DFT results

Calculations on tetragonal IrNi2 (space group #139) with OFR2 yield an average volume per atom of 11.7 Å3/atom.
With r2SCAN meta-GGA, we obtain for tetragonal Ti4WRh3 (space group #123) an average volume per atom of 15.1 Å3/atom.
With DFT-LDA, we obtain for rhombohedral Hf2ZrS3Se3 (space group #146) an average volume per atom of 21.8 Å3/atom.
Calculations on YAl2 (space group I41/amd) with PET-OMat-S (machine-learned potential) yield an average volume per atom of 20.4 Å3/atom.
Calculations on monoclinic CuAu3In5Sn3 (space group #8) with DFT (PBEsol) yield an average volume per atom of 23.1 Å3/atom.
Calculations on monoclinic Ga5AlP2As4 (space group #8) with DFT (PBEsol) yield an average volume per atom of 21.8 Å3/atom.
Calculations on monoclinic MgCd3SSe3 (space group #8) with PET-MAD-S 1.6 (machine-learned potential) yield an average volume per atom of 27.2 Å3/atom.
With PET-OMat-S (machine-learned potential), we obtain for orthorhombic Cu3Al (space group #71) an average volume per atom of 12.4 Å3/atom.
With DFT (PBEsol), we obtain for triclinic Pd5Se (space group #2) an average volume per atom of 14.9 Å3/atom.
With r2SCAN meta-GGA, we obtain for tetragonal MgHg2MnTe4 (space group #115) an average volume per atom of 34.1 Å3/atom.
Calculations on Ca2Au3InAl2Ga2 (space group I212121) with r2SCAN meta-GGA yield an average volume per atom of 20.7 Å3/atom.
Calculations on monoclinic Cs2Rb4Au6Sb3As (space group #6) with PET-MAD-S 1.6 (machine-learned potential) yield an average volume per atom of 33.6 Å3/atom.
Calculations on hexagonal ZrTiSn (space group #189) with r2SCAN+SOC yield an average volume per atom of 20.9 Å3/atom.
Calculations on tetragonal Ca4Ga2N (space group #141) with PET-OMAD-S (machine-learned potential) yield an average volume per atom of 22.4 Å3/atom.
Calculations on orthorhombic Co2Ru4Ge2Si (space group #38) with r2SCAN+rVV10 yield an average volume per atom of 13.1 Å3/atom.
Calculations on tetragonal Mg2Sc2Pd5Pt7 (space group #121) with r2SCAN meta-GGA yield an average volume per atom of 15.4 Å3/atom.
Calculations on monoclinic Hg2Zn3Se3STe (space group #6) with r2SCAN meta-GGA yield an average volume per atom of 25.9 Å3/atom.
With r2SCAN meta-GGA, we obtain for chalcopyrite CdSiAs2 (space group I-42d) an average volume per atom of 24.0 Å3/atom.
With PET-OMAD-S (machine-learned potential), we obtain for monoclinic ZnCd5S5Se (space group #3) an average volume per atom of 24.2 Å3/atom.
With PET-OMat-S (machine-learned potential), we obtain for monoclinic Co8NiPt2 (space group #8) an average volume per atom of 11.8 Å3/atom.
With SCAN+rVV10, we obtain for monoclinic SnGe7Te4 (space group #8) an average volume per atom of 28.3 Å3/atom.
Calculations on orthorhombic Ta4Ga2N (space group #55) with DFT (PBEsol) yield an average volume per atom of 15.2 Å3/atom.
With r2SCAN meta-GGA, we obtain for tetragonal SrRu2SiP (space group #107) an average volume per atom of 18.0 Å3/atom.
Calculations on orthorhombic La3LuCr4C2Si4 (space group #38) with r2SCAN meta-GGA yield an average volume per atom of 17.8 Å3/atom.
With PET-OMat-S (machine-learned potential), we obtain for tetragonal NaCuAgPS4 (space group #82) an average volume per atom of 20.8 Å3/atom.
With PET-OMat-S (machine-learned potential), we obtain for orthorhombic Hf3Se (space group #63) an average volume per atom of 20.2 Å3/atom.
Calculations on monoclinic Ni2CuAl5 (space group #3) with DFT (PBEsol) yield an average volume per atom of 13.2 Å3/atom.
Calculations on rock-salt CdO with SevenNet-l3i5+D3(BJ) (machine-learned potential) yield an average volume per atom of 13.4 Å3/atom. Measurements on CdO (Fm-3m) find a volume of 12.95 Å³/atom (diffraction).
With HSE06 hybrid DFT, we obtain for Cu2CdGeSTe3 (space group Cm) an average volume per atom of 26.5 Å3/atom.
Calculations on Mg4Co3RhSi2 (space group Amm2) with MACE-MPA-0 (machine-learned potential) yield an average volume per atom of 14.8 Å3/atom.
With PET-MAD-S 1.6+D3(BJ) (machine-learned potential), we obtain for monoclinic Zn2PbGeAs4 (space group #5) an average volume per atom of 24.1 Å3/atom.
Calculations on orthorhombic Sc3GaO (space group #63) with SevenNet-l3i5 (machine-learned potential) yield an average volume per atom of 17.1 Å3/atom.